[r2SCAN, from the elastic constants] scheelite-type BaWO4 (space group I41/a): compressional wave speed in the polycrystal = 3.94 km s⁻¹, polycrystalline shear wave velocity vs = 2.04 km s⁻¹, ΘD (elastic) = 263 K
[r2SCAN+rVV10, from the elastic constants] WB4 (space group P63/mmc): compressional wave speed in the polycrystal = 8.21 km s⁻¹, polycrystalline shear wave velocity vs = 5.04 km s⁻¹, ΘD (elastic) = 810 K
[r2SCAN, from the elastic constants] PdTb₁₆P₁₅ (space group Im3̄m, cubic): compressional wave speed in the polycrystal = 5.01 km s⁻¹, polycrystalline shear wave velocity vs = 3.00 km s⁻¹, ΘD (elastic) = 343 K
[r2SCAN+rVV10, from the elastic constants] permingeatite (Cu₃SbSe₄): compressional wave speed in the polycrystal = 4.13 km s⁻¹, polycrystalline shear wave velocity vs = 2.00 km s⁻¹, ΘD (elastic) = 235 K [measured: longitudinal speed of sound = 3 km/s (298 K, ultrasound), transverse speed of sound = 1.8 km/s (298 K, ultrasound), Debye temperature = 238 K (polycrystal, 96.6% dense, from elastic constants, from sound velocities measured at room temperature)]
[r2SCAN+rVV10, from the elastic constants] BiAsTeSe₂ (space group R3m, rhombohedral): compressional wave speed in the polycrystal = 3.09 km s⁻¹, polycrystalline shear wave velocity vs = 1.81 km s⁻¹, ΘD (elastic) = 189 K
[r2SCAN, from the elastic constants] HgCu₂O₄ (space group P1̄, triclinic): compressional wave speed in the polycrystal = 3.46 km s⁻¹, polycrystalline shear wave velocity vs = 1.71 km s⁻¹, ΘD (elastic) = 210 K
[r2SCAN+rVV10, from the elastic constants] Ba3Sn2 (space group P43212): compressional wave speed in the polycrystal = 3.09 km s⁻¹, polycrystalline shear wave velocity vs = 1.78 km s⁻¹, ΘD (elastic) = 172 K